Calculated properties

KNbS₂ in P6₃/mmc was studied in TPSS, where its calculated band gap equals 0.91 eV.
Within TPSSh, TiSnO₄ in I4₁md is found to have a calculated smallest direct gap of 2.824 eV.
Within BEEF-vdW, Sr₄Cl₃FAt₄ in I-42m is found to have a volume of 33.9 Å³ per atom.
Ta₃NbV₂C₆ in P4mm was studied in GGA-PBEsol (remark: without LO-TO splitting), where its highest zone-center phonon frequency equals 737 cm⁻¹.
Within OFR2, PtPd₂ in P-3m1 is found to have a density of states within about 0.2 eV of the Fermi level of 1.938 states/eV per atom and a mean Fermi velocity of 3.034 10⁵ m/s.
Within HSE, Cu₂ZnHfS₄ in I-42m is found to have a lowest optical phonon at the zone centre (negative if imaginary) of 67.42 cm⁻¹.
Within mBJ, CuAgZnGeS₄ in I-4 is found to have a mean electron effective mass of 0.28 electron masses.
TiFeCoGa in F-43m was studied in HSE, where its calculated smallest direct gap equals 1.033 eV.
RbKCaH₄ in I4mm was studied in OFR2, where its volume equals 19.7 Å³ per atom.
ScGa₂ in Cmcm was studied in PET-OMAD-S (machine-learned potential), where its volume equals 17.8 Å³ per atom. Experimentally, ScGa2 (Imma) has a volume of 18.06 Å³/atom (diffraction).
Within HSE, MgCd2HgTe4 in P-42m (at 2 GPa) is found to have a lattice constant a of 6.432 Å, a lattice constant c of 6.452 Å, a density of 5.974 g/cm³, a mean distance to the nearest neighbour of 2.771 Å, a shortest distance from Mg to its first shell of neighbours of 2.754 Å and a longest distance from Mg to its first shell of neighbours of 2.754 Å.
La₂SnSe in P4/mmm was studied in r²SCAN+SOC, where its volume equals 32.4 Å³ per atom.
Ta2Se in P4/nmm was studied in LDA, where its density of states within about 0.2 eV of the Fermi level equals 0.592 states/eV per atom.
Sc2Se3 in P21/m was studied in r²SCAN, where its mean distance from the Se site to its first shell of neighbours equals 2.726 Å.
Within GGA-PBEsol, potassium metatantalate in Pm-3m is found to have a volume of 12.7 Å³ per atom. As measured, KTaO3 (Pm-3m) has a volume of 12.69 Å³/atom (298 K, diffraction).
Within GGA-PBEsol, LaBiO₂Te in I4mm is found to have an elastic constant C13 of 43.75 GPa, an elastic constant C33 of 97.49 GPa, an elastic constant C44 of 21.50 GPa, a Poisson's ratio (Hill average) of 0.302, a longitudinal speed of sound in a polycrystal of 3.808 km/s and a transverse speed of sound in a polycrystal of 2.028 km/s.
BiInS2 in R3m was studied in LMBJ, where its calculated smallest direct gap equals 0.551 eV.
Within GGA-PBEsol, La₃CoAl₃Si₂ in P-62m is found to have a volume of 20.8 Å³ per atom.
CoIrAg in I4mm was studied in PBEsol+DMFT, where its largest lasting moment of a d shell in the paramagnet equals 0.916 μB, its largest instantaneous moment of a d shell equals 1.681 μB and its mass enhancement of the quasiparticles equals 1.875.
Rb3LuCl6 in R-3 was studied in r²SCAN, where its volume equals 34.6 Å³ per atom.
Within GGA-PBEsol, CdZn₄S₃Te₂ in R3m (biaxial ε∥ = +1.5%, (11-20) plane) is found to have a lowest optical phonon at the zone centre (negative if imaginary) of 28.39 cm⁻¹.
MnAuNi in I4mm was studied in PET-OMat-S (machine-learned potential) (remark: not the ground state), where its volume equals 14.1 Å³ per atom.
Ti₂Nb₂Ru in R-3m was studied in HISS, where its density of states within about 0.4 eV of the Fermi level equals 0.719 states/eV per atom, its shear modulus (Hill average) equals 48.54 GPa, its Young's modulus (Hill average) equals 133.4 GPa, its elastic constant C11 equals 240.6 GPa, its elastic constant C12 equals 98.77 GPa and its elastic constant C13 equals 186.7 GPa.
Within LDA, Ga₂AlBSb₄ in P3m1 is found to have an elastic Debye temperature of 294.7 K.
In₂PAs in I-42d was studied in GGA-PBEsol, where its elastic constant C44 equals 38.64 GPa, its Poisson's ratio (Hill average) equals 0.294, its Vickers hardness (empirical estimate) equals 4.367 GPa, its longitudinal speed of sound in a polycrystal equals 4.362 km/s, its transverse speed of sound in a polycrystal equals 2.356 km/s and its elastic Debye temperature equals 261.8 K.
YTiMoIr₂ in I-4m2 was studied in r²SCAN, where its resistivity at 300 K equals 29.5 μΩ cm.
Within HSE, CsRbK₂CuAs₂ in R3m is found to have a calculated band gap of 0.00 eV.
Y₂LuAlO₆ in R-3 (biaxial ε∥ = +1%, (10-10) plane) was studied in GGA-PBEsol, where its calculated smallest direct gap equals 4.155 eV.
Ca₄Sn₂SeO₇ in Pm was studied in HSE, where its calculated smallest direct gap equals 1.376 eV.
Within GGA-PBEsol, K₂BaMnBr₆ in P-3m1 is found to have a volume of 38.0 Å³ per atom.
KRbLaYTe₃S in Pm was studied in HISS, where its hole mass (harmonic mean over directions) equals 0.475 m_e, its shear modulus (Hill average) equals 17.55 GPa, its Young's modulus (Hill average) equals 43.95 GPa, its highest zone-centre vibration of the computed cell equals 214.8 cm⁻¹, its energy of mixing from KRbLaYTe4 and KRbLaYS4 in the P2/m structure equals 14.03 meV/atom and its Poisson's ratio (Hill average) equals 0.252.
Ba₂AgP in R3m was studied in LDA, where its hole mass (harmonic mean over directions) equals 0.739 m_e, its shear modulus (Hill average) equals 13.83 GPa, its Young's modulus (Hill average) equals 36.15 GPa, its elastic constant C11 equals 46.60 GPa and its elastic constant C12 equals 25.77 GPa.